{"formula": "SrVO3", "sg": "P21/m", "xc": "PBEsol", "lattice constant a [Å]": 5.811, "lattice constant b [Å]": 3.961, "lattice constant c [Å]": 6.921, "density [g/cm³]": 4.162, "mean distance to the nearest neighbour [Å]": 1.913, "β of the conventional cell [°]": 110.8}
{"formula": "Sb4TeSe3Cl4", "sg": "P3m1", "case": "-1.6% biaxial strain parallel to (0001)", "xc": "MACE-MPA-0+D3(BJ) (machine-learned potential)", "energy relative to the unstrained cell [meV/atom]": 2.878, "mean in-plane stress, positive in tension [GPa]": -0.971}
{"formula": "Sc3Ag3Te2Se4", "sg": "C2/m", "case": "+2.25% shear, axes [001] and [010]", "xc": "HSEsol", "calculated band gap [eV]": 1.2}
{"formula": "InGa3N4", "sg": "Pmm2", "xc": "PET-OMat-S (machine-learned potential)", "bulk modulus [GPa]": 150}
{"formula": "InPO", "sg": "C2/m", "xc": "r²SCAN", "remark": "doubtful: it includes the strain energy of another functional's geometry", "formation energy [eV/atom]": -0.8}
{"formula": "Pt4Cu3Al", "sg": "I4/mmm", "case": "-1% biaxial strain in the (001) plane", "xc": "OFR2", "density of states within about 0.2 eV of the Fermi level [states/eV per atom]": 0.406}
{"formula": "CaTi2O5", "sg": "P-1", "xc": "HSE06", "calculated band gap [eV]": 4.5}
{"formula": "ZrTi6Sn4", "sg": "R-3m", "xc": "LDA", "density of states within about 0.4 eV of the Fermi level [states/eV per atom]": 1.089}
{"formula": "C9H7As3", "sg": "P-1", "xc": "rVV10", "lattice constant a [Å]": 4.152, "lattice constant b [Å]": 9.609, "lattice constant c [Å]": 13.46, "density [g/cm³]": 2.185, "mean distance to the nearest neighbour [Å]": 1.266}
{"formula": "FeBr3", "sg": "R-3", "case": "pressure: 0.5 GPa", "experiment": "FeBr3 (R-3) at ambient pressure: ordered moment = 4.9 μB (single crystal, for Fe, 4.8 K, single-crystal neutron diffraction)", "xc": "rVV10", "largest spin moment on one atom [μB]": 3.648}
{"formula": "In8Se3", "sg": "R-3m", "case": "in the Bi8Se3 lattice", "xc": "LDA", "density of states within about 0.4 eV of the Fermi level [states/eV per atom]": 0.455}
{"formula": "MoF6", "sg": "R-3", "experiment": "MoF6 (Pnma): volume = 14.84 Å³/atom (diffraction)", "xc": "vdW-DF2", "volume [Å³/atom]": 13}